Simulation summary

Calculations on Hf5GaSn3 (P6_3/mcm) with r2SCAN yield a magnetic moment of 0.0 μB/atom.
Calculations on ThS (Fm-3m) with r2SCAN yield an electrical resistivity due to phonon scattering at 300 K along the least resistive direction of 11.41 μΩ-cm, a maximum-to-minimum directional resistivity ratio of 1.00, a phonon-limited resistivity at 77 K from the Ziman formula (r2SCAN) of 2.26 μΩ-cm, a r2SCAN phonon-limited TCR at 300 K of 0.35 % per K, a r2SCAN Drude scattering time τ at 300 K of 12.6 fs and a r2SCAN plasma frequency of 5.83 eV.
With r²SCAN with independent particles and HSE06's gap, at 589 nm, we obtain for CsF3 (Pa-3) a double refraction at 589 nm (if that is longer than the direct-gap wavelength) of 0.000 and a refractive index n at 589 nm (below the direct band gap) of 1.66.
With r2SCAN, we obtain for PtSnTe (P2_13) a magnetic moment of 0.0 μB/atom.
With r²SCAN, from the Fermi surface, we obtain for TiRuB (P-62m) an average plasma frequency of 2.47 eV.
With r2SCAN, we obtain for GaSiO2(PO4) (P1) (remark: without LO-TO splitting) a highest Γ-point phonon frequency of 1155 cm⁻¹.
Calculations on AsSI (P2_1/c) with an independent-particle absorption spectrum (r²SCAN+D4, shifted to HSE06's gap) (remark: by direct transitions alone, 0.15 eV above the indirect gap) yield a threshold energy hν for an absorption coefficient of 1 per micron of 2.80 eV.
With r2SCAN, we obtain for ZrIrSi (Pnma) a Fermi velocity of 3.03 10⁵ m/s.
With linear response in PBEsol, we obtain for SrPdP (P-6m2) a λe-ph of 0.44.
Calculations on SrIn4 (I4/mmm) with PBEsol yield a volume per atom of 28 Å3/atom.
With r²SCAN+rVV10, we obtain for BaPdCuSb2 (I-4m2) a magnetic moment of 0.0 μB/atom.
With r2SCAN, we obtain for YCdTlPb (Pmmm) a formation energy from the elements of -0.4 eV/atom.
Measurements on BaO2 (I4/mmm) find a highest zone-centre phonon of 843 cm⁻¹ (powder, Raman). With r2SCAN, we obtain for tetragonal BaO2 (I4/mmm) a maximum phonon frequency ω_max at the Gamma point (no NAC) of 908 cm⁻¹, a phonon frequency ω of the strongest Raman-active mode with 120 < ω < 400 cm⁻¹ of 187 cm⁻¹, a differential Raman cross-section per unit volume of the most intense peak between 120 and 400 cm⁻¹ of 4.5 10⁻⁹ per cm and steradian, a combined scattering efficiency of all Raman peaks from 120 to 400 cm⁻¹ (longitudinal optical phonons omitted) of 4.5 10⁻⁹ per cm and steradian and an area of the most intense Raman band in the 120–400 cm⁻¹ range as a percentage of the full-spectrum area of 3 %.
With PBEsol, we obtain for ScZr2Ga2 (P4/mbm) a formation energy from the elements of -0.6 eV/atom.
With r2SCAN, we obtain for Mn2SeS (P6_3/mmc) a hole effective mass in the heaviest direction of 0.67 m₀, a separation ΔE between the top valence band and the next lower band at the hole band edge of 0.00 eV, a minimum CB to CB+1 separation ΔE_min around the CBM of 0.18 eV and a minimum energy spacing between the highest and second-highest valence bands near the band edge of 0.00 eV.
Calculations on Ti3RhB4 (Pmmm) with r2SCAN yield a density of 5.98 g/cm³, an energy relative to competing phases of 12 meV atom⁻¹, an E_coh per atom of 6.56 eV/atom and a total density of states (TDOS) at EF of 0.35 per eV per atom.
Calculations on PbIBr (Pnma) with r²SCAN+rVV10 (remark: without LO-TO splitting) yield a highest Γ-point phonon frequency of 133 cm⁻¹.
With r²SCAN, from the optical spectrum, we obtain for MgRh6P4 (P-6m2) (wavelength: 633, thickness: 10) an intraband plasma frequency of 2.69 eV.
Calculations on LiMgRhSn (F-43m) with r2SCAN yield a formation energy from the elements of -0.6 eV/atom.
With r2SCAN, we obtain for Nb6AuAl (Pm-3) a formation energy from the elements of -0.2 eV/atom.
With r²SCAN+rVV10, we obtain for CaCd2Sb2 (P-3m1) an electron DOS mass of 0.37 m₀, a smallest principal value of the conduction-band effective mass tensor of 0.11 m₀, a maximum directional electron effective mass of 1.11 m₀, a splitting between the lowest and next conduction bands at the conduction band minimum of 1.21 eV, a hole density-of-states effective mass of 0.56 m₀ and a minimum eigenvalue of the hole effective-mass tensor of 0.25 m₀.
Calculations on Sc6Ru7Al16 (Fm-3m) with r2SCAN yield a magnetic moment of 0.0 μB/atom.
With HSE06 with spin-orbit coupling, we obtain for Lu2ZrO2I4 (P3m1) an Eg,dir − Eg (HSE06+SOC) of 0.02 eV and a decrease in the HSE06 bandgap on including SOC of 0.07 eV.
Calculations on CsKHfCl6 (F-43m) with r2SCAN yield a clamped-ion permittivity ε∞ computed with the r2SCAN functional of 2.76.
With r2SCAN, we obtain for SnO (Pmc2_1) (gap: HSE06, wavelength: 589, thickness: 500) a calculated Kane energy parameter of the lowest vertical band-to-band transition of 3.68 eV.
Calculations on ThSbTe (Immm) with PBE yield a density of 8.22 g/cm³, an energy relative to competing phases of 63 meV atom⁻¹, an E_coh per atom of 4.78 eV/atom and a total density of states (TDOS) at EF of 0.31 per eV per atom.
Calculations on Na3Cu3As2 (R-3m) with r2SCAN yield a magnetic moment of 0.0 μB/atom.
With r2SCAN, we obtain for Zr5CSb3 (P6_3/mcm) a formation energy from the elements of -0.9 eV/atom.
Calculations on Sc4Ni3 (I4/mmm) with r2SCAN yield a formation energy from the elements of -0.4 eV/atom.
With a learned potential, harmonic, on a structure that the potential relaxed and DFT didn't, we obtain for SICl (C2/c) a MLIP-predicted lowest ω_opt(Γ) (< 0 if imaginary) of 6 cm⁻¹, a highest Γ-point phonon frequency without LO-TO splitting (machine-learning potential) of 534 cm⁻¹, a phonon ω_min over cell-doubling q (ML potential, < 0 if imaginary) of -11 cm⁻¹ and a maximum phonon frequency (machine-learning potential) of 536 cm⁻¹.
With r2SCAN, we obtain for PtThTe (I4/mmm) a magnetic moment of 0.0 μB/atom.
With phonons alone in r²SCAN, at 300 K, we obtain for half-Heusler MgPtSb (F-43m) an electron mean free path λ at 300 K (r2SCAN) of 10.2 nm.